Simulation summary

- In2AlGaN4 (Pm): DFT (LDA) cell volume per atom 12.7 Å³ per atom
- ZrSiO4 (I41/amd): DFT (PBEsol) cell volume per atom 10.9 Å³ per atom [observed: volume 10.86 Å³/atom (diffraction)]
- Ge2Sb2Te5 (GST) (Cm): PET-OMat-S (machine-learned potential) cell volume per atom 32.3 Å³ per atom
- CrGeTe2 (Pnnm): PET-OMat-S (machine-learned potential) cell volume per atom 25.9 Å³ per atom